CaLa2In3 (P-3m1) / r²SCAN / shear modulus 23.2 GPa / Young's modulus 59.8 GPa / Poisson ratio 0.29 / density 6.06 g/cm³ / hydrostatic bulk modulus 46.8 GPa / universal anisotropy index 2.6
SrAg2TiF8 (P2/m) / r²SCAN / shear modulus 16.9 GPa / Young's modulus 44.7 GPa / Poisson ratio 0.33 / density 4.68 g/cm³ / hydrostatic bulk modulus 37.0 GPa / universal anisotropy index 1.2
La2NiGa7 (P4mm) / r²SCAN / shear modulus 44.1 GPa / Young's modulus 112 GPa / Poisson ratio 0.27 / density 7.04 g/cm³ / hydrostatic bulk modulus 82.8 GPa / universal anisotropy index 0.05
V2Si2O7 (Fd-3m) / r²SCAN+U / shear modulus 175 GPa / Young's modulus 436 GPa / Poisson ratio 0.24 / density 4.72 g/cm³ / hydrostatic bulk modulus 282 GPa / universal anisotropy index 0.16
BaCu2Si (R-3m) / r²SCAN / shear modulus 29.8 GPa / Young's modulus 77.4 GPa / Poisson ratio 0.30 / density 5.72 g/cm³ / hydrostatic bulk modulus 63.0 GPa / universal anisotropy index 3.1
La2CuGa (Pmmn) / r²SCAN / shear modulus 16.8 GPa / Young's modulus 44.7 GPa / Poisson ratio 0.33 / density 6.87 g/cm³ / hydrostatic bulk modulus 42.6 GPa / universal anisotropy index 4.2
ZnMn2Te4 (Fd-3m) / r²SCAN+rVV10 / shear modulus 15.7 GPa / Young's modulus 42.9 GPa / Poisson ratio 0.37 / density 6.05 g/cm³ / hydrostatic bulk modulus 53.8 GPa / universal anisotropy index 1.1
MoPt6Au (P4/mmm) / r²SCAN / shear modulus 77.8 GPa / Young's modulus 212 GPa / Poisson ratio 0.36 / density 19.6 g/cm³ / hydrostatic bulk modulus 254 GPa / universal anisotropy index 0.28
Li2B2O4(OH)4 (P21/c) / r²SCAN+rVV10 / shear modulus 25.1 GPa / Young's modulus 63.0 GPa / Poisson ratio 0.26 / density 2.09 g/cm³ / hydrostatic bulk modulus 40.3 GPa / universal anisotropy index 3.3; vs measured: density 1.97 g/cm³ (measured density)
La6YIn2 (C2/m) / r²SCAN / shear modulus 18.7 GPa / Young's modulus 47.4 GPa / Poisson ratio 0.27 / density 6.43 g/cm³ / hydrostatic bulk modulus 34.0 GPa / universal anisotropy index 0.67
calcium pentahydridoaluminate (CaAlH5) (P21/c) / r²SCAN / shear modulus 28.6 GPa / Young's modulus 71.3 GPa / Poisson ratio 0.25 / density 1.73 g/cm³ / hydrostatic bulk modulus 46.1 GPa / universal anisotropy index 1.2
Ti4PdC2 (Cmcm) / r²SCAN / shear modulus 102 GPa / Young's modulus 260 GPa / Poisson ratio 0.27 / density 5.86 g/cm³ / hydrostatic bulk modulus 192 GPa / universal anisotropy index 0.15
Pd5Au6Zn (Cmmm) / r²SCAN / shear modulus 34.7 GPa / Young's modulus 97.3 GPa / Poisson ratio 0.40 / density 15.3 g/cm³ / hydrostatic bulk modulus 164 GPa / universal anisotropy index 1.4
MnAgAuZn (F-43m) / r²SCAN / shear modulus 26.5 GPa / Young's modulus 73.9 GPa / Poisson ratio 0.39 / density 11.1 g/cm³ / hydrostatic bulk modulus 115 GPa / universal anisotropy index 12
C18H12CrF6 (P-1) / r²SCAN+rVV10 / shear modulus 5.8 GPa / Young's modulus 15.1 GPa / Poisson ratio 0.30 / density 1.83 g/cm³ / hydrostatic bulk modulus 12.3 GPa / universal anisotropy index 5.1
Ca2Pd8As (Amm2) / r²SCAN / shear modulus 37.4 GPa / Young's modulus 101 GPa / Poisson ratio 0.35 / density 8.27 g/cm³ / hydrostatic bulk modulus 116 GPa / universal anisotropy index 0.26
La5Ga2Bi (I4/mcm) / r²SCAN / shear modulus 22.1 GPa / Young's modulus 56.4 GPa / Poisson ratio 0.27 / density 6.80 g/cm³ / hydrostatic bulk modulus 41.6 GPa / universal anisotropy index 0.42
CaNi5B2 (Immm) / r²SCAN / shear modulus 80.7 GPa / Young's modulus 208 GPa / Poisson ratio 0.29 / density 6.65 g/cm³ / hydrostatic bulk modulus 162 GPa / universal anisotropy index 0.75
ordered Sn0.25Ge0.75Te (Pmmm) / r²SCAN+rVV10 / shear modulus 40.1 GPa / Young's modulus 95.4 GPa / Poisson ratio 0.19 / density 6.37 g/cm³ / hydrostatic bulk modulus 51.4 GPa / universal anisotropy index 2.0; vs measured: Sn0.25Ge0.75Te (alloy, R3m): shear modulus 16.5 GPa (resonant ultrasound spectroscopy at room temperature), Young's modulus 42.9 GPa (resonant ultrasound spectroscopy at room temperature), Poisson's ratio 0.29 (resonant ultrasound spectroscopy at room temperature), bulk modulus 34 GPa (resonant ultrasound spectroscopy at room temperature)
BaAg2Al4 (Cmmm) / r²SCAN / shear modulus 19.7 GPa / Young's modulus 53.1 GPa / Poisson ratio 0.35 / density 5.09 g/cm³ / hydrostatic bulk modulus 58.7 GPa / universal anisotropy index 4.9
C13H15O4P (P21) / r²SCAN+rVV10 / shear modulus 5.9 GPa / Young's modulus 15.6 GPa / Poisson ratio 0.33 / density 1.49 g/cm³ / hydrostatic bulk modulus 13.5 GPa / universal anisotropy index 1.8
pyroxmangite (manganese(II) metasilicate) / r²SCAN+U / shear modulus 47.2 GPa / Young's modulus 122 GPa / Poisson ratio 0.29 / density 3.75 g/cm³ / hydrostatic bulk modulus 96.7 GPa / universal anisotropy index 0.47; vs measured: MnSiO3 (clinopyroxene P21/c): bulk modulus 102 GPa; MnSiO3 (rhodonite, triclinic, P-1): density 3.72 g/cm³
Mg2AgAu (P4/mmm) / r²SCAN / shear modulus 32.1 GPa / Young's modulus 84.9 GPa / Poisson ratio 0.32 / density 8.26 g/cm³ / hydrostatic bulk modulus 80.3 GPa / universal anisotropy index 2.7
InTe3 (Cmcm) / r²SCAN+rVV10 / shear modulus 14.5 GPa / Young's modulus 38.9 GPa / Poisson ratio 0.34 / density 6.73 g/cm³ / hydrostatic bulk modulus 36.0 GPa / universal anisotropy index 3.2